AuCu2 (space group I4/mmm, #139), Ag replacing Au, 11.1% Ag doping by DFT (r2SCAN) -> lattice constant a 3.065 Å, unit cell dimension c 8.628 Å, mean dopant-site bond length (CN = 14) 2.789 Å, volumetric strain based on volume per atom -0.160 %
NbMoRuC (space group P-6m2, #187) by DFT (r2SCAN) -> lattice constant a 3.025 Å, unit cell dimension c 13.44 Å
B-Ta2O5 by DFT (PBEsol) -> lattice constant a 12.84 Å, lattice constant b 4.872 Å, unit cell dimension c 5.528 Å, crystal density 8.737 g/cc, average nearest-neighbour interatomic distance 1.899 Å, β (conventional cell) 103.7 deg [experiment: a = 12.785, b = 4.854, c = 5.528 Å (X-ray powder diffraction, on the paper's own axes); Ta2O5 (phase not stated): density = 8.2 g/cm³ (given as specific gravity)]
CuAuF5 (space group C2/c, #15) by rVV10 -> lattice constant a 6.954 Å, lattice constant b 8.006 Å, unit cell dimension c 6.940 Å
TiAuIn2 (space group P4/mmm, #123), Cd replacing In, 1-in-16 replacement by DFT (r2SCAN) -> lattice constant a 4.312 Å, unit cell dimension c 4.107 Å, mean dopant-site bond length (CN = 12) 2.992 Å, volumetric strain based on volume per atom -0.215 %
La2Ni2Ga (space group C2/c) by DFT (r2SCAN) -> lattice constant a 9.519 Å, lattice constant b 5.558 Å, unit cell dimension c 8.007 Å
ScInMn2O6 (space group R3, #146) by DFT (r2SCAN) -> lattice constant a 5.230 Å, unit cell dimension c 14.00 Å
cubic CeO2, Na replacing Ce, 1-in-16 replacement by DFT (PBEsol) -> lattice constant a 5.403 Å, mean dopant-site bond length (CN = 8) 2.438 Å, volumetric strain based on volume per atom 0.255 %
galena (PbS) by r2SCAN+rVV10 -> lattice constant a 5.946 Å [experiment: a = 5.92 Å (NaCl type, 298 K)]
TaW3S7Se (space group Cm, #8) by r2SCAN+D3(BJ) -> lattice constant a 25.35 Å, lattice constant b 3.226 Å, unit cell dimension c 5.591 Å
Hf2CoCu3Al2 (space group P3m1, #156), Cd replacing Cu (next to 3 Al, 3 Co, 1 Cu and 4 Hf), 1-in-12 replacement by DFT (r2SCAN) -> lattice constant a 4.157 Å, unit cell dimension c 8.033 Å, mean dopant-site bond length (CN = 11) 2.757 Å, volumetric strain based on volume per atom 1.941 %
Sc6SiS5 (space group C2/m) by DFT (r2SCAN) -> lattice constant a 6.447 Å, lattice constant b 11.16 Å, unit cell dimension c 6.444 Å